{"formula": "Ag17In9", "sg": "Cm", "case": "compare: mixture", "xc": "DFT-LDA", "V_LDA [Å^3/atom]": 17.77, "formation energy in the local density approximation [eV per atom]": -0.073}
{"formula": "Cu2Sn", "sg": "P4/nmm", "case": "compare: elements", "xc": "DFT-LDA", "V_LDA [Å^3/atom]": 14.89, "formation energy in the local density approximation [eV per atom]": -0.009}
{"formula": "Ni3Si2", "sg": "Cmcm", "case": "compare: mixture", "xc": "DFT-LDA", "V_LDA [Å^3/atom]": 10.79, "formation energy in the local density approximation [eV per atom]": -0.627, "observed": "Ni3Si2 (orthorhombic, Cmc21): formation enthalpy = -224 kJ/mol (298 K)"}
{"formula": "Ti4Rh4SnSb3", "sg": "P-43m", "case": "compare: mixture", "xc": "DFT-LDA", "V_LDA [Å^3/atom]": 18.26, "formation energy in the local density approximation [eV per atom]": -0.781}
{"formula": "Ca6ZrS8", "sg": "Fm-3m", "case": "compare: mixture", "xc": "DFT-LDA", "V_LDA [Å^3/atom]": 22.48, "formation energy in the local density approximation [eV per atom]": -2.160}
{"formula": "Mg3Hg2Se5", "sg": "I-4m2", "case": "compare: mixture", "xc": "DFT-LDA", "V_LDA [Å^3/atom]": 26.30, "formation energy in the local density approximation [eV per atom]": -0.808}
{"formula": "PoO2 (polonium dioxide)", "sg": "Fm-3m", "case": "compare: elements", "xc": "DFT-LDA", "V_LDA [Å^3/atom]": 13.16, "formation energy in the local density approximation [eV per atom]": -1.326, "observed": "volume = 14.93 Å³/atom (diffraction), formation enthalpy = -0.867 eV/atom (298 K)"}
{"formula": "Ti2Ta4Al7", "sg": "R-3m", "case": "compare: mixture", "xc": "DFT-LDA", "V_LDA [Å^3/atom]": 15.60, "formation energy in the local density approximation [eV per atom]": -0.288, "maximum local magnetic moment (LDA) [Bohr magnetons]": 0.00}
{"formula": "Zr3V3C", "sg": "Fd-3m", "case": "compare: mixture", "xc": "DFT-LDA", "V_LDA [Å^3/atom]": 15.37, "formation energy in the local density approximation [eV per atom]": -0.213, "maximum local magnetic moment (LDA) [Bohr magnetons]": 0.00}
{"formula": "LaCoSb2", "sg": "P4/nmm", "case": "compare: mixture", "xc": "DFT-LDA", "V_LDA [Å^3/atom]": 22.87, "formation energy in the local density approximation [eV per atom]": -0.700, "maximum local magnetic moment (LDA) [Bohr magnetons]": 0.71}
{"formula": "BaIn2Sb4", "sg": "Pnma", "case": "compare: mixture", "xc": "DFT-LDA", "V_LDA [Å^3/atom]": 30.74, "formation energy in the local density approximation [eV per atom]": -0.393}
{"formula": "Nb4N5", "sg": "I4/m", "case": "compare: elements", "xc": "DFT-LDA", "V_LDA [Å^3/atom]": 10.85, "formation energy in the local density approximation [eV per atom]": -1.429, "observed": "volume = 11.28 Å³/atom (diffraction)"}